{"formula": "hexagonal cadmium telluride", "xc": "hybrid DFT (HSE06)", "calculated minimum vertical gap between the valence and conduction bands [eV]": 1.61, "calculated electronic band gap Eg with SOC included [eV]": 1.31, "measured": "CdTe (P63mc): band gap 1.47 eV (film, UV-Vis absorption)"}
{"formula": "K16Bi7InCl40", "sg": "Cm, monoclinic", "xc": "HSEsol", "calculated electronic band gap Eg with SOC included [eV]": 3.61, "calculated density [g/cc]": 3.50, "signed distance to the hull of all other phases (positive above) [meV atom⁻¹]": 7}
{"formula": "(310) hafnium silicate surface", "sg": "I41/amd, tetragonal", "xc": "DFT (r2SCAN)", "surface energy per unit area [J/m²]": 1.4}
{"formula": "CsIr2In9", "sg": "P6/mmm", "case": "face: (0 0 1)", "xc": "r²SCAN+rVV10, with faces that a learned potential relaxed and DFT didn't", "E_form of a 5 nm particle from MLFF-relaxed slabs not re-relaxed in DFT [eV atom⁻¹]": -0.138}
{"formula": "LiNb18Ga11", "sg": "C2, monoclinic", "xc": "DFT (r2SCAN)", "calculated density [g/cc]": 8.12, "signed distance to the hull of all other phases (positive above) [meV atom⁻¹]": 47, "E_coh per atom [eV atom⁻¹]": 5.32, "Fermi-level density of states [per eV per atom]": 0.41}
{"formula": "ZnBe2Se3", "sg": "Cc, monoclinic", "xc": "DFT (r2SCAN)", "ΔHf [eV atom⁻¹]": -0.9}
{"formula": "zinc tin arsenide", "sg": "R3m, rhombohedral", "xc": "r²SCAN+rVV10", "mean atomic volume [Å^3/atom]": 25, "measured": "ZnSnAs2 (I-42d): volume 25.04 Å³/atom (diffraction)"}
{"formula": "La3IrPt", "sg": "C2/m, monoclinic", "xc": "DFT (r2SCAN)", "bulk modulus B [GPa]": 56}
{"formula": "La2Ni2Cd", "sg": "Cmmm", "case": "(010) surface, slab: large", "xc": "DFT (r2SCAN)", "E_ads(F) from r2SCAN [eV]": -2.61}
{"formula": "Sr2(CN2)F2", "sg": "Cmce, orthorhombic", "xc": "hybrid DFT (HSE06)", "calculated band gap Eg [eV]": 5.2}
{"formula": "NdPd2Ge", "sg": "Pnma, orthorhombic", "xc": "DFT (r2SCAN)", "modulus of elasticity in shear [GPa]": 37, "Young modulus [GPa]": 102}
{"formula": "Fe5Ga3", "sg": "Cmmm, orthorhombic", "xc": "DFT (r2SCAN)", "modulus of elasticity in shear [GPa]": 52}
{"formula": "aluminum monoxycarbide", "sg": "R-3m, rhombohedral", "case": "start: r²SCAN", "xc": "G0W0 from r²SCAN", "smallest vertical quasi-particle gap at the G₀W₀ level with an r²SCAN reference [eV]": 2.30, "ΔEg (direct minus fundamental, G0W0 from r²SCAN) [eV]": 0.00}
{"formula": "Y2Ni12P7", "sg": "P-6", "xc": "DFT (r2SCAN)", "ΔHf [eV atom⁻¹]": -0.8}
{"formula": "Ag2HgGeTe4", "sg": "I-4", "xc": "HSE06+D3", "calculated minimum vertical gap between the valence and conduction bands [eV]": 0.69, "calculated density [g/cc]": 6.77, "signed distance to the hull of all other phases (positive above) [meV atom⁻¹]": 27}
{"formula": "InGeS3", "sg": "P-31m, trigonal", "xc": "HSE06+D3", "net spin moment [Bohr magnetons per atom]": 0.0}
{"formula": "Zr5O2N5", "sg": "C2/m, monoclinic", "xc": "DFT (r2SCAN)", "bulk modulus B [GPa]": 239}
{"formula": "Sc2NH", "sg": "P3m1, trigonal", "xc": "DFT (r2SCAN)", "calculated density [g/cc]": 3.59, "signed distance to the hull of all other phases (positive above) [meV atom⁻¹]": 58, "E_coh per atom [eV atom⁻¹]": 5.12, "Fermi-level density of states [per eV per atom]": 0.42}
{"formula": "Y3BiS6", "sg": "P21/m", "xc": "r²SCAN+rVV10, without spin-orbit coupling, averaged at 300 K, over all directions", "average effective mass of holes [m_e]": 2.10}
{"formula": "wurtzite AlSb", "sg": "P63mc", "xc": "HSE06+D3", "net spin moment [Bohr magnetons per atom]": 0.0}
{"formula": "(100) Ag3TaTe4 surface", "sg": "P-43m, cubic", "xc": "DFT (r2SCAN)", "valence band maximum below the vacuum level [eV]": 4.5}
{"formula": "Bi2MgSnO6", "sg": "R3", "xc": "DFT (r2SCAN)", "splitting between the lowest and next conduction bands at the conduction band minimum [eV]": 1.28, "minimum splitting between the top two valence bands near the VBM [eV]": 0.13, "minimum eigenvalue of the hole effective-mass tensor [m_e]": 3.22, "largest principal effective mass of holes [m_e]": 3.40, "energy separation between the VBM and the opposite-spin valence band edge [eV]": 0.00, "VB1–VB2 splitting at the VBM [eV]": 0.14}
{"formula": "(114) TaCu surface", "sg": "P4/nmm, tetragonal", "xc": "r²SCAN+rVV10", "surface energy per unit area [J/m²]": 2.7}
{"formula": "Li2ZnI4", "sg": "Pnma", "xc": "r²SCAN+rVV10", "ΔHf [eV atom⁻¹]": -1.1}
{"formula": "(0001) HoMn6Sn4Ge2 surface", "sg": "P6/mmm, hexagonal", "xc": "RPBE", "ΔE_ads(CO) at the RPBE level [eV]": -1.10, "ΔE_ads(COOH) at the RPBE level [eV]": 0.07, "ΔE_CO* − ΔE_COOH* calculated with RPBE [eV]": -1.17}
{"formula": "Mg2Mn2Ta2O9", "sg": "P-3c1", "xc": "DFT (r2SCAN)", "ΔHf [eV atom⁻¹]": -2.8}
{"formula": "CdBeS2", "sg": "I-42d, tetragonal", "xc": "DFT (r2SCAN)", "r2SCAN electronic dielectric constant": 5.38}
{"formula": "CuMg2InS4", "sg": "Pmn21", "xc": "hybrid DFT (HSE06)", "calculated minimum vertical gap between the valence and conduction bands [eV]": 2.46}
{"formula": "Hg3CdTe4", "sg": "P-43m", "case": "interstitial F", "xc": "the study of a defect (r²SCAN+rVV10, against HSE06's band edges)", "defect formation energy at mid-gap under the most favorable growth conditions [eV]": 1.34, "ΔEf of the interstitial (EF at mid-gap, μ of the pure element) [eV]": -1.94}
{"formula": "La2CuIn3", "sg": "P3m1, trigonal", "xc": "DFT (r2SCAN)", "mean atomic volume [Å^3/atom]": 27}
{"formula": "InAl3P4", "sg": "P-43m", "xc": "evGW0", "calculated band gap Eg [eV]": 2.8}
{"formula": "(0001) La5Ge3 surface", "sg": "P63/mcm, hexagonal", "xc": "DFT (r2SCAN)", "work function [eV]": 2.2}